Stillinger-Weber (force field) run on wurtzite ZnSe (P63mc), +1% biaxial strain in the (0001) plane finished: volume per atom = 23.0 Å3/atom [observed: unstrained ZnSe (P63mc): volume = 22.39 Å³/atom (diffraction)]
PET-MAD-S 1.6 (machine-learned potential) run on monoclinic Cs2PNO6 (Pm), +2% biaxial strain in the (100) plane (remark: doubtful: it relaxed to a cell whose proportions differ from the given one's by over 8%) finished: volume per atom = 21.8 Å3/atom
DFT (PBEsol) run on fcc platinum, at 1.5 GPa finished: volume per atom = 14.9 Å3/atom [observed: Pt (Fm-3m) at ambient pressure: volume = 15.08 Å³/atom (diffraction)]
WC run on trigonal SiSn (P3m1) finished: volume per atom = 26.7 Å3/atom
PET-OMat-S (machine-learned potential) run on antiperovskite PbSc3B, at 6 GPa finished: volume per atom = 19.2 Å3/atom [observed: PbSc3B (Pm-3m) at ambient pressure: volume = 19.75 Å³/atom (diffraction)]
DFT (PBEsol) run on cubic hafnium orthosilicate (F-43m) finished: volume per atom = 23.0 Å3/atom [observed: HfSiO4 (I41/amd): volume = 10.73 Å³/atom (diffraction)]
r2SCAN meta-GGA run on trigonal SiGe (P-3m1), -4.5% uniaxial strain along [0001] finished: volume per atom = 20.6 Å3/atom
DFT (PBE) run on hexagonal TiMoC2 (P6_3mc), at 6 GPa finished: volume per atom = 11.5 Å3/atom
PET-OMat-S (machine-learned potential) run on L12 Zn3Mn (remark: not the ground state) finished: volume per atom = 12.9 Å3/atom [observed: volume = 14.38 Å³/atom (diffraction)]
PET-OMat-S (machine-learned potential) run on Ba2CuCrF8 (Fmmm) finished: volume per atom = 17.4 Å3/atom
DFT (PBE) run on body-centered cubic molybdenum, at 20 GPa finished: volume per atom = 14.8 Å3/atom [observed: Mo (Im-3m) at ambient pressure: volume = 15.58 Å³/atom (diffraction)]
LAK run on tetragonal ZrHfN2 (P4/mmm), +2% uniaxial strain along [100] finished: volume per atom = 12.2 Å3/atom
rSCAN run on CdHgSe2 (P-4m2) finished: volume per atom = 29.3 Å3/atom
PET-OMat-S (machine-learned potential) run on monoclinic CrCdTe2 (Cm) (remark: not the ground state; doubtful) finished: volume per atom = 33.2 Å3/atom
DFT (PBEsol) run on Na2AgI3 (P-3m1) finished: volume per atom = 30.6 Å3/atom
r2SCAN meta-GGA run on monoclinic ReGe2 (C2/m) finished: volume per atom = 16.1 Å3/atom
Tersoff (force field) run on low cristobalite (silicon dioxide) finished: volume per atom = 15.3 Å3/atom [observed: volume = 14.11 Å³/atom (10 K, diffraction)]
DFT (PBE) run on RuNi2Ge6 (P-3m1) finished: volume per atom = 16.4 Å3/atom
DFT (PBE) run on orthorhombic cadmium germanium arsenide (Fdd2) finished: volume per atom = 26.3 Å3/atom
r2SCAN meta-GGA run on monoclinic In3AgAu (C2) finished: volume per atom = 22.9 Å3/atom
r2SCAN+rVV10 run on cubic Fe2Th (Fd-3m), at 6 GPa finished: volume per atom = 16.2 Å3/atom [observed: Fe2Th (I4/mmm) at ambient pressure: volume = 26.69 Å³/atom (diffraction)]
DFT (PBE) run on orthorhombic GaIn2YSb4 (Pmm2) finished: volume per atom = 27.9 Å3/atom
DFT-LDA run on MgSnS2 (P4mm) finished: volume per atom = 22.8 Å3/atom
DFT (PBEsol) run on ScAl2P3 (P-6m2) finished: volume per atom = 16.7 Å3/atom
DFT (PBE) run on cubic lead titanium oxide (Pm-3m) finished: volume per atom = 12.5 Å3/atom [observed: PbTiO3 (P4mm): volume = 12.67 Å³/atom (158 K, diffraction)]
DFT (PBEsol) run on rhombohedral TiHfN2 (R3m) finished: volume per atom = 13.1 Å3/atom
rVV10 run on hexagonal MgPbS2 (P-6m2) finished: volume per atom = 29.9 Å3/atom
PET-OMat-S+D3(BJ) (machine-learned potential) run on orthorhombic GeSi2O6 (C222), +2.4% biaxial strain in the (100) plane finished: volume per atom = 15.0 Å3/atom
MACE-MPA-0 (machine-learned potential) run on κ-aluminium oxide finished: volume per atom = 9.3 Å3/atom [observed: volume = 9.03 Å³/atom (diffraction)]
LAK run on rhombohedral HgCdSeTe (R3m) finished: volume per atom = 34.3 Å3/atom
rev-vdW-DF2 run on tetragonal SnCdO2 (P4mm) finished: volume per atom = 17.4 Å3/atom
r2SCAN meta-GGA run on trigonal ZnMgO2 (P3m1) finished: volume per atom = 11.8 Å3/atom